Computed values

Within DFT-r2SCAN, Mg3(PO4)2 in P-1 is found to have a theoretical density of 3.09 g/cm^3, an energy relative to competing phases of 15 meV per atom and a cohesive energy of 5.50 eV per atom. In experiments on Mg3(PO4)2 (farringtonite, P21/c), the density is 2.76 g/cm³. Within r²SCAN+U+rVV10, pyrochroite Mn(OH)2 in P-3m1 is found to have a volume of 9 Å³ per atom. As measured, Mn(OH)2 (P-3m1) has a volume of 8.20 Å³/atom (300 K, diffraction). Within revTPSS, ordered TiGe₀.₅Si₁.₅ in Pmmn is found to have a volume of 14 Å³ per atom. Within DFT-r2SCAN, LiScW₂O₈ (lithium scandium double tungstate) in C2/c is found to have a ΔEf of -2.7 eV per atom. In₂GeSe in I-42d (start: HSE06, carriers: electrons) was studied in G0W0@HSE06, where its electron effective mass m* from single-shot GW along the axis of smallest mass equals 0.04 m_e, its me* (G0W0, heaviest direction) equals 0.04 m_e, its assured m*_DOS,e (G₀W₀) equals 0.04 m_e, its n-type Fermi surface complexity factor Nv*K* from G0W0 equals 0.9 and its assured G₀W₀ conduction-band complexity factor equals 0.9. Within DFT-r2SCAN, YBi₃O₆ in R-3 is found to have a high-frequency dielectric constant of 5.10, a minimum optical phonon frequency at q = 0 of 44 cm^-1 and a highest zone-centre phonon wavenumber with the longitudinal-optical (LO) correction of 630 cm^-1. Within DFT-r2SCAN, the YAl₂Si₂(10-11) surface in P-3m1 is found to have an adsorption energy of intact H₂ (r²SCAN) of -0.17 eV. Within the study of a defect (r²SCAN, against HSE06's band edges), an interstitial Be atom (Beᵢ) in scheelite-type barium molybdate(VI) is found to have a defect formation energy (DFE) with EF at the center of the band gap, under defect-favoring growth conditions of 0.88 eV and an interstitial E_f at EF = Eg/2 (elemental chemical potential) of -1.72 eV. Within r²SCAN+rVV10, Ag₂HgGeSeS₃ in Pc is found to have a magnetic moment per atom of 0.0 μB per atom. Within r²SCAN+rVV10, the Ag₂HgSiTeS₃(111) surface in Cm is found to have a surface energy γ of 0.4 J/m². BaAg₃Ga₂ in P6/mmm was studied in DFT-r2SCAN, where its compression modulus equals 59 GPa. Sc₂CuAl₃ in P6₃/mmc was studied in DFT-r2SCAN (remark: the magnetic order is undecided), where its highest magnetic moment on any atom equals 0.10 Bohr magnetons, its μ_0M_s equals 0.04 T, its magnitude of the spin polarization at the Fermi level equals 13 % and its E(lowest non-FM order) − E(FM) equals 0.0 meV per magnetic atom. Within r²SCANh, Sc₁₅In₁₆SbO₄₈ in R3 is found to have a calculated band gap of 2.7 eV. Within r²SCAN+U, Rb₂SrV₄O₁₂ in P4/nbm is found to have a volume of 18 Å³ per atom. The (10-11) surface of 1T-SiTe2 in P-3m1 was studied in vdW-DF3-opt2, where its surface energy γ equals 0.3 J/m². Within DFT-r2SCAN, YScO3 in Pnma is found to have a ΔEf of -3.9 eV per atom. hexagonal InGaO3 in P63/mmc was studied in G0W0@r²SCAN, where its one-shot GW band gap equals 3.72 eV. Experimentally, InGaO3 (β-Ga2O3 type, C2/m) has a band gap of 3.3 eV (approximate). Within r²SCAN+rVV10, the Na₃Ca₃AlSb₄(21-30) surface in P6₃mc is found to have a surface energy γ of 0.6 J/m². the ScMg₃Au₂(010) surface in Pmc2₁ was studied in DFT-r2SCAN (remark: on (010), with the saddle 0.54 eV below the gas), where its DFT-r2SCAN reaction barrier for H₂O dissociation starting from the free molecule and clean surface equals 0.00 eV. ordered ZnSe₀.₈S₀.₂ in R3m was studied in r²SCAN+rVV10, where its volume equals 22 Å³ per atom. the Ti₈C₅(01-12) surface in R-3m was studied in DFT-r2SCAN, where its adsorption energy of intact H₂O (r²SCAN) equals -0.82 eV. An interstitial Ag atom (Agᵢ) in SrCaMgP₂ in Cmc2₁ was studied in the study of a defect (r²SCAN+rVV10, against HSE06's band edges), where its defect formation energy (DFE) with EF at the center of the band gap, under defect-favoring growth conditions equals 0.55 eV and its interstitial E_f at EF = Eg/2 (elemental chemical potential) equals 0.55 eV. Within DFT-r2SCAN, Zr₃Cd₄ in I4/mmm is found to have a compression modulus of 86 GPa. Within DFT-r2SCAN, ZrAl3-type Pd₃Tl in I4/mmm is found to have a volume of 17 Å³ per atom. the Bi₂NiO₆(111) surface in P4₂/mnm was studied in DFT-r2SCAN, where its surface energy γ equals 1.0 J/m². La₂Fe₂Ge₂N in C2/m was studied in DFT-r2SCAN, where its ΔEf equals -0.8 eV per atom. Sr₅Ru₁₉P₁₂ in P-62m was studied in DFT-r2SCAN (remark: the magnetic order is undecided), where its highest magnetic moment on any atom equals 0.30 Bohr magnetons, its μ_0M_s equals 0.01 T, its magnitude of the spin polarization at the Fermi level equals 3 % and its E(lowest non-FM order) − E(FM) equals 0.0 meV per magnetic atom. Mn5Ni8Sn3 in Pm-3m was studied in DFT-r2SCAN, where its magnetic moment per atom equals 1.4 μB per atom. Within DFT-r2SCAN, Zn3(AsO4)2 in P21/c is found to have a ΔEf of -1.5 eV per atom. Within DFT-r2SCAN, Mg3BN3 in P63cm is found to have a calculated band gap of 1.8 eV. Zn₂TiO₄ (dizinc titanate) in Pnma was studied in DFT-r2SCAN, where its G equals 27 GPa and its Young's modulus of elasticity equals 71 GPa. melilite-type Ba₂ZnGe₂O₇ was studied in r²SCAN+rVV10, where its theoretical density equals 5.14 g/cm^3, its energy relative to competing phases equals -26 meV per atom and its cohesive energy equals 5.24 eV per atom.